DFT results

SrCu4P3 (P4/mmm) by a learned potential, harmonic, on a structure that the potential relaxed and DFT didn't -> minimum optical mode frequency at Γ from a machine-learning force field (MLFF, imaginary modes negative) 64 1/cm, MLIP highest zone-center phonon frequency without the non-analytical correction 382 1/cm, lowest phonon frequency at cell-doubling wavevectors from a machine-learning potential (negative if imaginary) 46 1/cm, largest imaginary phonon frequency from a machine-learning potential (given as negative, 0 if none) 0 1/cm, upper limit of the phonon spectrum predicted by an ML potential 399 1/cm, mean phonon frequency ⟨ω⟩ (MLIP) 181 1/cm
TeO2 (P-421m, no. 113) by a learned potential, harmonic, on a structure that the potential relaxed and DFT didn't -> minimum optical mode frequency at Γ from a machine-learning force field (MLFF, imaginary modes negative) 89 1/cm, MLIP highest zone-center phonon frequency without the non-analytical correction 816 1/cm, lowest phonon frequency at cell-doubling wavevectors from a machine-learning potential (negative if imaginary) 29 1/cm, largest imaginary phonon frequency from a machine-learning potential (given as negative, 0 if none) 0 1/cm, upper limit of the phonon spectrum predicted by an ML potential 838 1/cm, mean phonon frequency ⟨ω⟩ (MLIP) 337 1/cm; vs measured: TeO2 (alpha-TeO2 tetragonal, P41212): highest zone-centre phonon 784 cm⁻¹ (single crystal, polarized Raman)
KCoC4O4 (P-4) by a learned potential, harmonic, on a structure that the potential relaxed and DFT didn't -> minimum optical mode frequency at Γ from a machine-learning force field (MLFF, imaginary modes negative) -27 1/cm, MLIP highest zone-center phonon frequency without the non-analytical correction 2042 1/cm, lowest phonon frequency at cell-doubling wavevectors from a machine-learning potential (negative if imaginary) -29 1/cm, largest imaginary phonon frequency from a machine-learning potential (given as negative, 0 if none) -29 1/cm, upper limit of the phonon spectrum predicted by an ML potential 2050 1/cm
NaNbSe2 (P63/mmc, no. 194), element: Nb by a learned potential, harmonic, on a structure that the potential relaxed and DFT didn't -> minimum optical mode frequency at Γ from a machine-learning force field (MLFF, imaginary modes negative) 43 1/cm, MLIP highest zone-center phonon frequency without the non-analytical correction 322 1/cm, lowest phonon frequency at cell-doubling wavevectors from a machine-learning potential (negative if imaginary) 29 1/cm, largest imaginary phonon frequency from a machine-learning potential (given as negative, 0 if none) 0 1/cm, upper limit of the phonon spectrum predicted by an ML potential 323 1/cm, mean phonon frequency ⟨ω⟩ (MLIP) 188 1/cm
Sr4GeW2O12 (R-3, no. 148) by a learned potential, harmonic, on a structure that the potential relaxed and DFT didn't -> minimum optical mode frequency at Γ from a machine-learning force field (MLFF, imaginary modes negative) 87 1/cm, MLIP highest zone-center phonon frequency without the non-analytical correction 905 1/cm, lowest phonon frequency at cell-doubling wavevectors from a machine-learning potential (negative if imaginary) 49 1/cm, largest imaginary phonon frequency from a machine-learning potential (given as negative, 0 if none) 0 1/cm, upper limit of the phonon spectrum predicted by an ML potential 909 1/cm, mean phonon frequency ⟨ω⟩ (MLIP) 344 1/cm
K2Nb4O11 (R-3c, no. 167) by a learned potential, harmonic, on a structure that the potential relaxed and DFT didn't -> minimum optical mode frequency at Γ from a machine-learning force field (MLFF, imaginary modes negative) -145 1/cm, MLIP highest zone-center phonon frequency without the non-analytical correction 907 1/cm, lowest phonon frequency at cell-doubling wavevectors from a machine-learning potential (negative if imaginary) -118 1/cm, largest imaginary phonon frequency from a machine-learning potential (given as negative, 0 if none) -145 1/cm, upper limit of the phonon spectrum predicted by an ML potential 928 1/cm
rhombohedral KIO3 by a learned potential, harmonic, on a structure that the potential relaxed and DFT didn't -> minimum optical mode frequency at Γ from a machine-learning force field (MLFF, imaginary modes negative) 88 1/cm, MLIP highest zone-center phonon frequency without the non-analytical correction 772 1/cm, lowest phonon frequency at cell-doubling wavevectors from a machine-learning potential (negative if imaginary) -79 1/cm, largest imaginary phonon frequency from a machine-learning potential (given as negative, 0 if none) -79 1/cm, upper limit of the phonon spectrum predicted by an ML potential 841 1/cm
CaTiN2 (Pmmn, no. 59) by a learned potential, harmonic, on a structure that the potential relaxed and DFT didn't -> minimum optical mode frequency at Γ from a machine-learning force field (MLFF, imaginary modes negative) 128 1/cm, MLIP highest zone-center phonon frequency without the non-analytical correction 846 1/cm, lowest phonon frequency at cell-doubling wavevectors from a machine-learning potential (negative if imaginary) 72 1/cm, largest imaginary phonon frequency from a machine-learning potential (given as negative, 0 if none) 0 1/cm, upper limit of the phonon spectrum predicted by an ML potential 876 1/cm, mean phonon frequency ⟨ω⟩ (MLIP) 377 1/cm
CaCd2Ge2 (I4/mmm), element: Ca by PET-MAD, harmonic, on a structure that the potential relaxed and DFT didn't -> minimum optical mode frequency at Γ from a machine-learning force field (MLFF, imaginary modes negative) 38 1/cm, MLIP highest zone-center phonon frequency without the non-analytical correction 239 1/cm, lowest phonon frequency at cell-doubling wavevectors from a machine-learning potential (negative if imaginary) 21 1/cm, largest imaginary phonon frequency from a machine-learning potential (given as negative, 0 if none) 0 1/cm, upper limit of the phonon spectrum predicted by an ML potential 239 1/cm, mean phonon frequency ⟨ω⟩ (MLIP) 111 1/cm
Cs2AgGaF6 (R-3m, no. 166) by a learned potential, harmonic, on a structure that the potential relaxed and DFT didn't -> minimum optical mode frequency at Γ from a machine-learning force field (MLFF, imaginary modes negative) -32 1/cm, MLIP highest zone-center phonon frequency without the non-analytical correction 584 1/cm, lowest phonon frequency at cell-doubling wavevectors from a machine-learning potential (negative if imaginary) -32 1/cm, largest imaginary phonon frequency from a machine-learning potential (given as negative, 0 if none) -32 1/cm, upper limit of the phonon spectrum predicted by an ML potential 584 1/cm
SICl (C2/c) by a learned potential, harmonic, on a structure that the potential relaxed and DFT didn't -> minimum optical mode frequency at Γ from a machine-learning force field (MLFF, imaginary modes negative) -14 1/cm, MLIP highest zone-center phonon frequency without the non-analytical correction 536 1/cm, lowest phonon frequency at cell-doubling wavevectors from a machine-learning potential (negative if imaginary) -13 1/cm, largest imaginary phonon frequency from a machine-learning potential (given as negative, 0 if none) -14 1/cm, upper limit of the phonon spectrum predicted by an ML potential 538 1/cm
Y2ReTc3 (P63/mmc, no. 194) by PET-OMAD, harmonic, on a structure that the potential relaxed and DFT didn't -> minimum optical mode frequency at Γ from a machine-learning force field (MLFF, imaginary modes negative) 71 1/cm, MLIP highest zone-center phonon frequency without the non-analytical correction 246 1/cm, lowest phonon frequency at cell-doubling wavevectors from a machine-learning potential (negative if imaginary) 36 1/cm, largest imaginary phonon frequency from a machine-learning potential (given as negative, 0 if none) 0 1/cm, upper limit of the phonon spectrum predicted by an ML potential 246 1/cm, mean phonon frequency ⟨ω⟩ (MLIP) 147 1/cm